- PbCs$_{2}$F$_{2}$Cl$_{2}$ (space group I4/mmm), (1 0 0) surface, film thickness 7.3 Å: N12-SX calculated E$_{g}$ 4.52 eV
- CuSrGe (space group P6$_{3}$/mmc): PBEsol calculated E$_{g}$ 0.00 eV
- Ba3Mg2Zn (space group P4/mmm), (110) surface, 11.6 Å film: HSE06 calculated E$_{g}$ 0.00 eV
- Nb6TeS (space group Pm-3): M06-SX calculated E$_{g}$ 0.00 eV
- Al$_{3}$FeMn$_{2}$ (space group P4/mmm): HSE06 calculated E$_{g}$ 0.00 eV
- Pd7Ag2, (10-11) film, about 11 Å thick ({311} on the underlying cubic axes), with Cd for the outermost Ag: PBEsol calculated E$_{g}$ 0.00 eV
- CdMg$_{2}$S$_{2}$Se (space group Cmc2$_{1}$), (1 0 0) surface, film thickness 18.5 Å: HISS calculated E$_{g}$ 3.96 eV
- TiNb2C (space group P63/mmc): HISS calculated E$_{g}$ 0.00 eV
- TiHfNbC3 (space group I4mm): PBEsol calculated E$_{g}$ 0.00 eV
- NbScO$_{4}$ (space group C2/m), (1 1 0) surface, film thickness 11.1 Å: HSE06 calculated E$_{g}$ 5.07 eV [measured: NbScO4 (P2/c): optical gap 4.8 eV (from a fit with excitons, not a Tauc plot, at room temperature, by diffuse reflectance, on a powder)]
- Lu6AsS4 (space group Cmcm): HSE06 calculated E$_{g}$ 0.00 eV
- BaCaCdAs2 (space group Cmc21): HSE06 calculated E$_{g}$ 1.35 eV